Na3Ti14N18 (space group No. 162) by DFT-r2SCAN => volume 10 Å³/atom
Zr5Cu16Zn3 (space group P-43m) by DFT-r2SCAN => density 8.24 g/cm³, energy above competing phases 60 meV/atom, cohesive energy 4.10 eV/atom, states at Fermi level 0.53 per eV per atom
Cu2InGa5As4S4 (space group No. 115) by DFT-r2SCAN => volume 21 Å³/atom
Ho3ScS6 (space group No. 206) by DFT-r2SCAN => volume 24 Å³/atom
NaMg2GaTe4 (space group No. 7) by DFT-HSE06 => calculated least direct gap 2.37 eV, calculated band gap with spin-orbit coupling 2.13 eV
FeCo7Cu2Te2 (space group No. 156) by DFT-r2SCAN => volume 15 Å³/atom
Li2O (space group Fm-3m), (111) surface by DFT-r2SCAN => ionization energy 4.1 eV
Ag3Bi4O12 (space group No. 148) by DFT-r2SCAN => density 8.28 g/cm³, energy above competing phases 106 meV/atom, cohesive energy 3.37 eV/atom, states at Fermi level 0.29 per eV per atom
TiVGe (space group No. 139) by DFT-r2SCAN => energy of formation -0.6 eV/atom
Cd5Fe6O14 (space group No. 36) by DFT-HSE06 => calculated least direct gap 2.91 eV
inverse spinel cobalt gallate(001) (space group No. 74) by DFT-r2SCAN => ionization energy 7.0 eV
AgPt2Se3 (space group No. 164) by DFT-r2SCAN => electronic permittivity by r2SCAN 26.59
GdBeBO4 (space group No. 1) by DFT-r2SCAN => density 5.93 g/cm³, energy above competing phases 69 meV/atom, cohesive energy 6.77 eV/atom
BeAl2SiO6 (space group Cmce) by DFT-r2SCAN => shear modulus 150 GPa, Young's modulus 366 GPa
LiMg31O32 (space group No. 221) by DFT-r2SCAN => bulk modulus 164 GPa
Cu14Hg3Si7Se24 (space group P1), (11-1) surface by DFT-r2SCAN => surface energy 0.3 J/m2
Na6SbP (space group No. 141) by DFT-HSE06 => energy of formation -0.4 eV/atom
CmZnPO (space group No. 166) by DFT-r2SCAN => shear modulus 57 GPa, Young's modulus 145 GPa
TaNbC2 (space group No. 194) by DFT-r2SCAN => volume 11 Å³/atom
GeSi7 (space group No. 215) by DFT-r2SCAN => net moment 0.0 μB/atom
Ge6Si6PoS23 (space group No. 1) by r²SCANh => calculated least direct gap 2.54 eV, calculated band gap with spin-orbit coupling 2.44 eV, density 2.99 g/cm³, energy above competing phases 29 meV/atom
HfGe(001) (space group No. 63) by the study of adsorption in HSE06 (starting from r²SCAN's structures) => adsorption energy of H by HSE06 -0.54 eV, adsorption energy of N by HSE06 -1.49 eV, adsorption energy of H less that of N by HSE06 0.95 eV
LiPd2Al3 (space group P-3m1), (11-20) surface by DFT-r2SCAN => surface energy 1.2 J/m2
SbS2 (space group No. 12) by the study of doping limits (r²SCAN+rVV10, against HSE06's band edges) => p-type doping limit above the valence-band top 0.01 eV
MnCo10B3(111) (space group No. 225) by DFT-r2SCAN => surface energy 2.4 J/m2
CsScTe4 (space group No. 12) by r²SCAN+rVV10 => calculated least direct gap 0.79 eV
cubic hafnium(IV) nitride by DFT-PBEsol => volume 11 Å³/atom; vs expt.: volume = 10.75 Å³/atom (diffraction)
Li10RhIrPd8In12 (space group F-43m), (331) surface by r²SCAN+rVV10 => surface energy 1.1 J/m2
1T-TaSe2 (space group P-3m1), (0001) surface by r²SCAN+rVV10 => surface energy 0.2 J/m2
Y2HfO5(-112) (space group No. 2), against: GaAs by band alignment (HSE06, as a correction to r²SCAN) => barrier for electrons from GaAs by HSE06 2.60 eV, barrier for holes from GaAs by HSE06 1.75 eV, limiting barrier from GaAs by HSE06 at the most stable face 1.75 eV
L12-ordered CrPt3 by DFT-r2SCAN => volume 15 Å³/atom; vs expt.: volume = 14.52 Å³/atom (diffraction)
CsV2Sb2 (space group C2/m) by r²SCAN+rVV10 (remark: the magnetic order is undecided) => net moment 0.2 μB/atom